| formula | space group | case | functional | remark | result | observed |
|---|---|---|---|---|---|---|
| cubic IrSnTa | F-43m, #216 | - | AK13 | doubtful | hole mass (harmonic mean over directions) 0.737 m_e | - |
| trigonal PS2Y3 | P-3m1, #164 | - | PBEsol | - | volume 21 Å³/atom | - |
| tetragonal GeO4Zr | I4_1/amd, #141 | - | PBEsol | - | volume 12 Å³/atom | GeO4Zr (I41/a): volume 10.41 Å³/atom (diffraction) |
| MgCd3S3Se | Cm | - | TASK | - | hole mass (harmonic mean over directions) 0.593 m_e | - |
| Ru2GaAl | P4/mmm | - | PBEsol | - | lowest optical phonon at the zone centre (negative if imaginary) 146.1 cm⁻¹; resistivity from phonons at 300 K (in the basal plane) 8.349 μΩ cm; resistivity from phonons at 300 K (along c) 8.578 μΩ cm; electron-phonon coupling constant λ 0.369; electrons' mean free path at 300 K 7.495 nm | - |
| monoclinic BiGaO3 | Cm, #8 | +2% (001) biaxial strain, out-of-plane dimension fixed | HSE06 | - | calculated smallest direct gap 4.399 eV; energy relative to the unstrained cell 7.099 meV/atom; mean in-plane stress, positive in tension 4.513 GPa | - |
| cubic OsPPd | F-43m, #216 | - | PET-OMat-S (machine-learned potential) | - | volume 15 Å³/atom | - |
| AlPS4 | I-4 | -3% biaxial strain in the (001) plane | r2SCAN | - | energy relative to the unstrained cell 3.265 meV/atom; mean in-plane stress, positive in tension -0.728 GPa | - |
| cubic Cl6Cs2PbZn | Fm-3m, #225 | - | r2SCAN | - | mean electron mass 0.35 m_e | - |
| Hg5S3Te2 | R3m | - | Stillinger-Weber (force field) | - | volume 28 Å³/atom | - |
| tetragonal InMgPt2 | P4/mmm, #123 | - | PBEsol | - | lowest optical phonon at the zone centre (negative if imaginary) 91.96 cm⁻¹ | - |
| Ca2RuZn3 | R-3m | - | vdW-DF-C09 | - | calculated band gap 0.0 eV | - |
| orthorhombic AsCa2Cu2Sb | Imma, #74 | - | OFR2 | - | density of states within about 0.4 eV of the Fermi level 0.118 states/eV per atom; energy of mixing from CaCuAs and CaCuSb in the P4/nmm structure 10.88 meV/atom | - |
| 15R-CSi | R3m, #160 | +0.8% [11-20] uniaxial strain | HSE06 | - | calculated band gap 2.8 eV | unstrained CSi (15R, R3m): band gap 3.02 eV (0 K, indirect) |
| In4S4TeSe | Imm2 | - | r2SCAN+D3(BJ) | - | mean electron mass 0.26 m_e | - |
| FeSi-type RuSi | P213 | - | LDA (VWN) | - | calculated band gap 0.2 eV | band gap 0.26 eV (electrical transport) |